Benchmark for LiCrP2O7 (P21)

Density. Calculations give 3.07 g/cm³ with r²SCAN+U. Measurements give 3.09 g/cm³ (calculated from X-ray cell, X-ray diffraction).

Volume. Calculations give 11.45 Å³/atom with r²SCAN+U and 12.01 Å³/atom with PBE+U. Measurements give 11.38 Å³/atom (296 K, diffraction).